Simulation summary

r²SCAN predicts that CdZnIn$_{4}$O$_{8}$ (space group R3m, No. 160) (remark: without LO-TO splitting) has a top optical phonon of 634 cm-1.
Stillinger-Weber (force field) gives Cd$_{3}$ZnSeTe$_{3}$ (space group R3m, No. 160) (-2.25% biaxial strain in the (10-10) plane) (remark: without LO-TO splitting) a top optical phonon of 292 cm-1.
PET-MAD-S 1.6 (machine-learned potential) predicts that Li$_{3}$Sc$_{3}$Ag$_{3}$Al$_{2}$Ga (space group Imm2, No. 44) (+1% biaxial strain in the (001) plane) (remark: without LO-TO splitting) has a top optical phonon of 385 cm-1.
GFN1-xTB (tight binding) predicts that InGa$_{3}$P$_{2}$As$_{2}$ (space group R3m, No. 160) (remark: without LO-TO splitting) has a top optical phonon of 342 cm-1.
GFN1-xTB (tight binding) gives Sn$_{3}$Ge$_{8}$Si (space group P3m1, No. 156) (+2.25% shear strain between [11-20] and [0001]) (remark: without LO-TO splitting) a top optical phonon of 321 cm-1.
GGA-PBEsol gives Zr3AgZn2 (space group P4/mmm) (-0.8% biaxial strain in the (001) plane) (remark: without LO-TO splitting) a top optical phonon of 189 cm-1.
GGA-PBEsol predicts that Mg$_{2}$Pd$_{2}$Al (space group Immm, No. 71) (+1% uniaxial strain along [001]) (remark: without LO-TO splitting) has a top optical phonon of 377 cm-1.
HSE predicts that LaCuS$_{2}$ (space group P3m1, No. 156) (+1.5% shear strain between [0001] and [1-100]) (remark: without LO-TO splitting) has a top optical phonon of 311 cm-1.
GGA-PBEsol gives Na$_{2}$ZnSiSe$_{4}$ (space group I$\bar{4}$, No. 82) (remark: without LO-TO splitting) a top optical phonon of 413 cm-1.
PET-MAD-S 1.6 (machine-learned potential) gives SrCu$_{2}$Sn$_{2}$ (space group C2/m, No. 12) (-1% uniaxial strain along [001]) (remark: without LO-TO splitting) a top optical phonon of 208 cm-1.
r²SCAN gives In$_{2}$Al$_{2}$P$_{3}$As (space group R3m, No. 160) (+2% uniaxial strain along [0001], other dimensions held) (remark: without LO-TO splitting) a top optical phonon of 429 cm-1.
HSE gives BeCu$_{2}$ (space group I4/mmm, No. 139) (remark: without LO-TO splitting) a top optical phonon of 443 cm-1.
r²SCAN predicts that AgTi$_{4}$ (space group I4/mmm, No. 139) (on the lattice of AgAl4) (remark: without LO-TO splitting) has a top optical phonon of 276 cm-1.
optB88-vdW gives CrB-type YGe (space group Cmcm, No. 63) (-3.6% uniaxial strain along [100], other dimensions held) (remark: without LO-TO splitting) a top optical phonon of 213 cm-1.
PET-OMat-S (machine-learned potential) predicts that Y3InN (space group Pm-3m) (+0.75% biaxial strain in the (001) plane) (remark: without LO-TO splitting) has a top optical phonon of 407 cm-1.
r²SCAN gives RbAgGaF$_{5}$ (space group Pmmm, No. 47) (on the lattice of RbKGaF5) (remark: without LO-TO splitting) a top optical phonon of 516 cm-1.
LDA predicts that In$_{2}$BiSbSe$_{4}$ (space group P2/m, No. 10) (remark: without LO-TO splitting) has a top optical phonon of 139 cm-1.
SevenNet-0 (machine-learned potential) gives Cu$_{5}$Ga (space group Cmmm, No. 65) (remark: without LO-TO splitting) a top optical phonon of 207 cm-1.
r²SCAN predicts that InGa$_{2}$BAs$_{4}$ (space group Pm, No. 6) (remark: without LO-TO splitting) has a top optical phonon of 553 cm-1.
r²SCAN gives MnNiO2 (space group Cmmm) (remark: doubtful; without LO-TO splitting) a top optical phonon of 515 cm-1.
MACE-MPA-0 (machine-learned potential) gives Mo$_{4}$CoSi (space group I422, No. 97) (remark: without LO-TO splitting) a top optical phonon of 375 cm-1.
r2SCAN+D3(BJ) gives LaIBr2 (space group Cmc21) (+2% uniaxial strain along [100]) (remark: without LO-TO splitting) a top optical phonon of 161 cm-1.
rVV10 gives CdCl2-type NiO$_{2}$ (remark: without LO-TO splitting) a top optical phonon of 618 cm-1.
PET-OMAD-S (machine-learned potential) gives the cesium potassium aluminum chloride Cs2KAlCl6 (space group Fm-3m, No. 225) (remark: without LO-TO splitting) a top optical phonon of 345 cm-1.
GGA-PBEsol predicts that ZrTi$_{2}$Ru (space group P4mm, No. 99) (remark: without LO-TO splitting) has a top optical phonon of 279 cm-1.
PBE0-1/3 gives In2O3 (space group Pbcn) (remark: without LO-TO splitting) a top optical phonon of 643 cm-1. Measurements on In2O3 (cubic bixbyite, Ia-3) find a highest zone-centre phonon of 628 cm⁻¹ (powder, 300 K, Raman scattering).
r²SCAN predicts that CsZn2BO3Cl2 (space group R32) (-1% biaxial strain in the (0001) plane) (remark: without LO-TO splitting) has a top optical phonon of 1272 cm-1.
PET-OMat-S (machine-learned potential) predicts that ordered Sn$_{0.1}$Si$_{0.3}$Ge$_{0.6}$ (space group Cm, No. 8) (at 4 GPa) (remark: without LO-TO splitting) has a top optical phonon of 408 cm-1.
GGA-PBEsol gives CaMg$_{2}$NSb (space group P4/mmm, No. 123) (remark: without LO-TO splitting) a top optical phonon of 407 cm-1.
GGA-PBEsol gives InSn (space group P4/mmm, No. 123) (remark: without LO-TO splitting) a top optical phonon of 97 cm-1.
GGA-PBEsol predicts that Hg$_{2}$InAlI$_{4}$ (space group P1, No. 1) (+2.25% biaxial strain in the (001) plane, other dimensions held) (remark: without LO-TO splitting) has a top optical phonon of 330 cm-1.
r²SCAN gives In$_{2}$C$_{3}$N$_{6}$ (space group C2/m, No. 12) (+1.5% uniaxial strain along [100]) (remark: without LO-TO splitting) a top optical phonon of 2119 cm-1.